formula; space group; system; method; calculated band gap E_g [eV]; experiment
titanite-type CaGe2O5; C2/c; -; r²SCAN0; 5.72; -
PbCd3S4; Pm, no. 6; -; HSE06 hybrid DFT; 1.68; -
C13H11Br2N2Sb; Cm, no. 8; -; DFT-LDA; 1.93; -
C22H12Se2; P1, no. 1; -; r²SCAN0; 2.52; -
α-N; Pa-3, no. 205; -; HSE06+D3(BJ); 9.89; N2 (Pa-3): optical gap = 8.5 eV (film, 6 K, VUV absorption)
Ca5Pb4Al; P4/mmm, no. 123; -; HSE06 hybrid DFT; 0.00; -
4H-SnS2; -; under 8 GPa; HSE06+D3(BJ); 1.55; SnS2 (4-layer polytype, P63mc) at ambient pressure: band gap = 2.22 eV (optical absorption)
Si4H11NO2Te; Pmn21, no. 31; -; HSE06+D3(BJ); 4.10; -
Zr3TaNb8; R3m, no. 160; -; HSE06 hybrid DFT; 0.00; -
Ta2Se3; P21/m, no. 11; uniaxially strained by +1% along [100]; HSE06 hybrid DFT; 0.00; -
SrMgNiPdSi2; P21/m, no. 11; -; MS-PBEl; 0.00; -
Ca2LaPt2PdCd3; Amm2; -; HSE06 hybrid DFT; 0.00; -
Ti2CoAl5; P4/mmm; at 3 GPa; TASK; 0.00; -
GeBi6Te10; R-3m; -; revPBE0; 1.60; -
Li9BiSb2; Immm, no. 71; (001) plane strained biaxially by -1.5%; mTASK; 2.08; -
Ag2BiGaS4; I-42m, no. 121; in the unit cell of Ag2InGaS4; CAM-B3LYP; 3.76; -